Calculated properties

According to HSE06@PBE, ZnCdMg2Te4 in P3m1 has a calculated widest gap in the density of states around EF of 1.956 eV and a calculated HOMO-LUMO energy gap ΔEHL of 1.956 eV. According to PBEsol, wurtzite MgS has an elastic modulus C44 of 17.67 GPa, a Hill-averaged Poisson ratio of 0.361, a polycrystalline P-wave velocity of 6.283 km/s, a vt (polycrystal) of 2.930 km/s and an elastic Debye temperature θD of 347.8 K. At the LDA level, a (100)-oriented surface of Mo2W2Ta in C2/m (19.4 Å film) shows an electronic DOS in a window of about ±0.2 eV centered on the Fermi energy of 0.624 states/eV per atom. At the PET-OMat-S (machine-learned potential) level, a (11-20)-oriented surface of Nb2LiKSe4 in P-3m1 (7.0 Å film) shows a surface energy per unit area of 0.8 J m-2. At the PET-OMat-S (machine-learned potential) level, PdCo2 in Immm shows a mean atomic volume of 13 Å³/atom. At the revPBE level, a (110)-oriented surface of GaSb (11.0 Å film) shows a CBM depth below vacuum of 3.8 eV. In the lab, it shows an electron affinity of 4.06 eV (single crystal, (110) face, photoelectric threshold minus gap). According to PBEsol, PtGeO3 in Cc has a lowest optical phonon frequency at Γ (imaginary shown as negative) of 91.63 1/cm. At the PBEsol level, a neutral W vacancy defect (Va_W) in WVN2 in Imm2 (32-atom cell) shows an electronic DOS in a window of about ±0.4 eV centered on the Fermi energy of 0.310 states/eV per atom. At the PBEsol level, the (10-10) surface of wurtzite ZnO in P63mc (8.4 Å film) shows an ionization potential (IP) of 5.9 eV. When it is measured, the ionisation energy is 7.82 eV ((10-10) face). At the r²SCAN level, K3NaTeSO8 in P3m1 (remark: doubtful: it includes the strain energy of another functional's geometry) shows a formation energy referenced to the P-3m1 phases of K3NaS2O8 and K3NaTe2O8 of 20.26 meV per atom. According to MACE-MPA-0 (machine-learned potential), Cd4Se3S in P-43m has a mean atomic volume of 29 Å³/atom. At the PET-OMat-S+D3(BJ) (machine-learned potential) level, a neutral C-on-Si antisite defect (C_Si) (site 5 of 7) in SnSi7C8 in Pm (32-atom cell, from the pure elements) shows a formation energy E_f of 4.3 eV. At the PBE level, NiPtSi2 in Pmc2_1 shows a mean atomic volume of 14 Å³/atom. At the PBEsol level, C on the N site (C_N) in MoN in P6_3/mmc (1 in 16) shows a lattice parameter a of 2.835 Å, a lattice parameter c of 11.29 Å, an average bond length at the dopant site (6 nearest neighbors) of 2.149 Å and a change in average atomic volume of 0.192 %. According to PBEsol, a neutral Pt vacancy defect (Vac_Pt) in PtRh in R-3m (32-atom cell, Rh-rich) has a formation energy E_f of 1.5 eV. At the PBE level, the (110) surface of Na4H3F in P4/mmm (7.2 Å film) shows a calculated bandgap energy of 3.5 eV. According to PBE, a (0001)-oriented surface of C40 TaSi2 (11.0 Å film) has a mean nearest-neighbor separation of 2.595 Å, a slab thickness between the outermost nuclei of 8.996 Å and a minimum distance between any two atoms of 2.539 Å. According to PBEsol, a sheet of HfZrS2TeSe has a ΔE_mix vs. isostructural 2D HfZrS2Se2 and 2D HfZrS2Te2 of 7.007 meV per atom. According to rigid-ion Morse (force field), a (010)-oriented surface of ZrSc2CaO6 in P2_1/c (5.1 Å film) has a surface energy per unit area of 1.2 J m-2. According to rVV10, ThTe2I2 in C2/m has a mean atomic volume of 40 Å³/atom. In experiments on it, the volume is 39.44 Å³/atom (diffraction). According to revPBE, Te on the Br site (Te_Br) in LiBr in I4/mmm (under +2% of biaxial strain in the (001) plane, 1 in 16) (remark: doubtful: it includes the strain energy of another functional's geometry) has an energy of substitution of 3.2 eV. According to revPBE+D3(BJ), a neutral N vacancy defect (Vac_N) in Hf4C3N in R-3m (32-atom cell) has an electronic DOS in a window of about ±0.4 eV centered on the Fermi energy of 0.180 states/eV per atom. According to RPBE, a (110)-oriented surface of B2 RuAl in Pm-3m (6.4 Å film) (remark: doubtful: it includes the strain energy of another functional's geometry) has a surface energy per unit area of 2.1 J m-2. At the LDA level, a (11-20)-oriented surface of Al2GaSb3 in P3m1 (8.7 Å film) shows a calculated minimum vertical band gap of 1.147 eV.